According to r²SCAN+D3(BJ), a platinum dopant on a magnesium site in bridgmanite (MgSiO$_{3}$) (1 in 8) has a substitution energy of 9.46 eV.

At the DFT (PBEsol) level, the (100) CuRhSe$_{4}$ surface (P2/m) (4.8 Å film) shows a surface energy of 0.47 J/m².

At the DFT (PBEsol) level, the (11$\bar{2}$0) RuCaO$_{3}$ surface (R$\bar{3}$c) (5.5 Å film) shows a work function of 4.64 eV.

At the r²SCAN+D3(BJ) level, a phosphorus dopant on an antimony site in paraelectric SbSI (1 in 8) shows a substitution energy of 0.78 eV.

According to optB88-vdW, the (010) RhIrLa$_{2}$Mg$_{4}$ surface (Amm2) (4.1 Å film) has a work function of 3.17 eV.

At the DFT (PBEsol) level, Heusler NbCo2Al (Fm-3m) (remark: doubtful: the average over energy may be far from the value at the Fermi level itself, and can even change the other way) shows a spin polarisation near the Fermi level of 18.11 %.

According to optB88-vdW, a gold dopant on a palladium site (site 2 of 5) in Sn$_{3}$Pd$_{12}$Ca (P4/mmm) (4.17% Au) has a density of states within about 0.4 eV of the Fermi level of 0.408 states/eV per atom.

According to r²SCAN+rVV10, a bismuth dopant on a silicon site in Sn$_{6}$SiO$_{8}$ (F$\bar{4}$3m) (1 in 4) (remark: doubtful: the cell's symmetry or starting geometry may have kept it from a lower structure) has a computed widest gap near the Fermi level of 1.720 eV.

According to DFT (PBEsol), a lead dopant on a copper site in Al$_{3}$Cu$_{2}$ (P$\bar{3}$m1) (1 in 12) has a substitution energy of 3.32 eV.

At the DFT (r2SCAN) level, Hg_In (site 2 of 2) in Cl6CsIn2Y (R3) (sublattice concentration 1/6) shows a computed widest gap near the Fermi level of 2.892 eV and a computed gap between filled and empty levels of 0.447 eV.

According to DFT (r2SCAN), the neutral fluorine interstitial in Zn$_{4}$HgCd$_{3}$S$_{8}$ (Pm) (32-atom cell) has a largest shift of a host atom of 0.262 Å.

According to optB88-vdW, a platinum dopant on a palladium site in PdMnNb$_{2}$ (P4/mmm) (1 in 8) has a density of states within about 0.4 eV of the Fermi level of 0.823 states/eV per atom.

At the DFT (PBEsol) level, Sn$_{4}$AuAg$_{3}$Sb$_{4}$ (P$\bar{4}$3m) shows an energy of formation of 0.02 eV per atom.

At the DFT (PBEsol) level, the (100) CrNb$_{2}$TaN$_{2}$ surface (P4/nmm) (7.6 Å film) (remark: doubtful) shows a work function of 3.87 eV.

At the r²SCAN+SOC level, Cs substituting for K (12-fold site) in K8Na3Tl13 (R-3m) (1 in 8) shows a density of states within about 0.4 eV of the Fermi level of 0.334 states/eV per atom.

At the DFT (PBEsol) level, Sc$_{2}$AsO (R$\bar{3}$m) shows a density of states within about 0.4 eV of the Fermi level of 0.398 states/eV per atom.

At the DFT-LDA level, In$_{4}$Ag$_{3}$Ba (P4/mmm) shows a density of states within about 0.4 eV of the Fermi level of 0.450 states/eV per atom.

At the r²SCAN+D3(BJ)-ATM level, TiSc$_{2}$B$_{6}$ (P6/mmm) shows a density of states within about 0.2 eV of the Fermi level of 0.255 states/eV per atom.

According to DFT (r2SCAN), the (101) Mo$_{4}$Ta$_{3}$ surface (I4/mmm) (9.5 Å film) has a density of states within about 0.2 eV of the Fermi level of 0.997 states/eV per atom.

In the lab, undoped MgTe (F-43m) shows a band gap of 3.67 eV (2 K). According to DD-r²SCANH, a germanium dopant on a magnesium site in zinc-blende MgTe (1 in 27) has a computed widest gap near the Fermi level of 2.769 eV and a computed gap between filled and empty levels of 2.769 eV.

According to HISS, the (11$\bar{2}$0) AgAuPt$_{2}$Sc$_{4}$ surface (R$\bar{3}$m) (11.7 Å film) has a work function of 3.70 eV.

According to MACE-MPA-0 (machine-learned potential), Ir$_{8}$Ru$_{2}$Fe (Cm) (remark: not the ground state) has a shear modulus (Hill average) of 220.4 GPa, a Young's modulus (Hill average) of 554.2 GPa, a highest zone-centre vibration of the computed cell of 200.3 cm⁻¹, an energy of mixing from Fe3Ir8 and Ru3Ir8 in the C2/m structure of 1.741 meV/atom, a Poisson's ratio (Hill average) of 0.257 and a longitudinal speed of sound in a polycrystal of 5.938 km/s.

According to DFT (PBEsol), the (10$\bar{1}$1) Al$_{2}$PrSi$_{2}$ surface (P$\bar{3}$m1) (6.4 Å film) has a spin polarisation near the Fermi level of 79.55 % and a largest spin moment on one atom of 2.126 μB.

According to DFT (r2SCAN), the (001) InIrO$_{4}$ surface (P2$_{1}$/c) (10.5 Å film) has a mean distance to the nearest neighbour of 1.947 Å, a distance between the film's outermost nuclei of 9.602 Å and a shortest distance between two atoms of 1.831 Å.